At the r²SCAN+rVV10 shifted to the HSE06 gap level, Fr₂I₆KLa (#225) shows a refractive index in the long-wavelength limit of 1.82, an optical permittivity ε_opt of 3.31, a refractive index at 589 nm of 1.88, an Abbe no. of 21, a direct optical absorption onset E_onset at 1 μm⁻¹ of 4.46 eV and a computed onset–gap separation (E_onset − E_gap) of 0.07 eV.

According to DFT-r2SCAN, MgRh₂Zn₂ (#12) has a reflectivity at 450 nm of 54 %, a reflectivity at 550 nm of 56 %, a reflectivity at 633 nm of 58 % and a reflectivity at 650 nm of 59 %.

According to DFT-r2SCAN, Ag₄AuPd₅ (#123) has a mean Bader charge on palladium atoms of -0.09 e, a mean Bader charge on silver atoms of 0.13 e and a mean Bader charge on gold atoms of -0.07 e.

According to r²SCAN + SOC, CeKLiS₃ (#11) has a spin-orbit-induced spin splitting in the valence band of 0.00 meV, a valence-band linear Rashba/Dresselhaus spin-splitting coefficient of 0.00 eV Å, an energy separation of the spin-split conduction bands of 0.00 meV and a spin-splitting parameter α of the conduction band of 0.00 eV Å.

At the DFT-HSE06 level, Cl₆GaKU (#163) shows a computed minimum direct energy gap of 3.03 eV.

At the r²SCAN+rVV10 level, Cl₃PmTm (#12) shows a VB1–VB2 splitting of 0.16 eV.

At the DFT-r2SCAN level, K₃S₈Sc₃Zr (#166) shows a VB1–VB2 splitting of 0.00 eV.

At the DFT-r2SCAN level, ScRh2Si2 (I4/mmm) shows an elastic constant C11 of 283 GPa, an elastic constant C12 of 141 GPa, an elastic constant C13 of 108 GPa, an elastic constant C33 of 308 GPa, an elastic constant C44 of 74.7 GPa and an elastic constant C66 of 133 GPa.

At the DFT-r2SCAN level, As₃Co₃NiS₅ (#146) shows an incompressibility of 124 GPa.

According to r²SCAN+rVV10, MgCd3Te4 (Amm2) has a mean Bader charge on magnesium atoms of 1.60 e, a mean Bader charge on cadmium atoms of 0.61 e and a mean Bader charge on tellurium atoms of -0.86 e.

According to DFT-r2SCAN, D022 Al₃Zr has a ρ × λ (worst axis) of 16.3 ×10⁻¹⁶ Ω m².

According to DFT-r2SCAN, AgCdO₂ (#12) has an elastic constant C44 of 32.6 GPa, an elastic constant C55 of 38.0 GPa, an elastic constant C66 of 36.0 GPa, an elastic constant C15 of 3.2 GPa, an elastic constant C25 of 14.6 GPa and an elastic constant C35 of 4.1 GPa.

At the DFT-r2SCAN level, PtSc₃ (#62) shows an absorptive part of the interband relative permittivity at 0.5 eV of 43, an absorptive part of the interband relative permittivity at 0.75 eV of 28, an absorptive part of the interband relative permittivity at 1 eV of 25, an absorptive part of the interband relative permittivity at 1.25 eV of 26, an absorptive part of the interband relative permittivity at 1.5 eV of 25 and an absorptive part of the interband relative permittivity at 2 eV of 19.

At the DFT-r2SCAN level, Cu₄Ni₁₅Ta (#123) shows a plasma energy ħω_p of 3.21 eV, an rms Fermi velocity ⟨v_F²⟩^(1/2) of 2.47 ×10⁵ m/s, a resistivity–mean free path product (ρλ) of 14.8 ×10⁻¹⁶ Ω m², a lowest Drude plasma frequency of 2.39 eV, an ω_p,max of 3.55 eV and a resistivity × MFP along the best axis of 12.5 ×10⁻¹⁶ Ω m².

At the r²SCAN+rVV10 level, BiCaPt (#216) shows a plasma energy ħω_p of 4.62 eV, an rms Fermi velocity ⟨v_F²⟩^(1/2) of 5.74 ×10⁵ m/s and a resistivity–mean free path product (ρλ) of 14.1 ×10⁻¹⁶ Ω m².

According to DFT-r2SCAN, Au₅La₆Zn (#71) has a σ_abs/V for a small spherical nanoparticle in water at λ = 400–700 nm of 32 μm²/μm³ and a σ_abs/V for a small spherical nanoparticle in water at λ = 700–1350 nm of 6.5 μm²/μm³.

At the r²SCAN shifted to the HSE06 gap level, Ba₂BrLuO₃ (#129) shows a direct optical absorption onset E_onset at 1 μm⁻¹ of 5.80 eV, a computed onset–gap separation (E_onset − E_gap) of 0.92 eV, a direct optical absorption onset E_onset at 10 μm⁻¹ of 6.40 eV, a direct optical absorption coefficient α at λ = 589 nm of 0.00 per μm and a photovoltaic efficiency limit of a 0.5 μm film from direct optical transitions of 0.0 %.

At the r²SCAN+rVV10 level, NaLiBa2Br6 (P21/c) shows an electron band mass of 0.35 m_e.

At the r²SCAN+rVV10 level, Cl₇PuTl₄ (#12) shows an enthalpy of formation of -1.6 eV per atom.

At the r²SCAN+U+rVV10 level, Mn(SO₄)₂·2H₂O (#2) shows an enthalpy of formation of -1.4 eV per atom.

At the DFT-r2SCAN level, CuGa₉Sc₂ (#123) shows an absorptive part of the interband relative permittivity at 3 eV of 15 and an absorptive part of the interband relative permittivity at 5 eV of 7.4.

At the r²SCAN+rVV10 shifted to the HSE06 gap level, C₆H₁₂FeN₈O₈ (#2) shows a direct optical absorption onset E_onset at 1 μm⁻¹ of 2.90 eV, a computed onset–gap separation (E_onset − E_gap) of 0.01 eV, a direct optical absorption onset E_onset at 10 μm⁻¹ of 2.92 eV, a direct optical absorption coefficient α at λ = 589 nm of 0.00 per μm and a photovoltaic efficiency limit of a 0.5 μm film from direct optical transitions of 5.8 %.

In the lab, CuFe2Ga (F-43m) shows a saturation moment per atom of 0.9 μB (polycrystal, 5 K, SQUID magnetometry at 5 T). At the DFT-r2SCAN level, CuFe₂Ga (#123) shows a magnetic moment of 1.3 μ_B/atom.

At the DFT-r2SCAN level, BiNbO₆Sc (#102) shows a hyperbolic spectral bandwidth Δ(ħω) of 0.17 eV and an interband ε_2 averaged over 800–2500 nm of 2.0.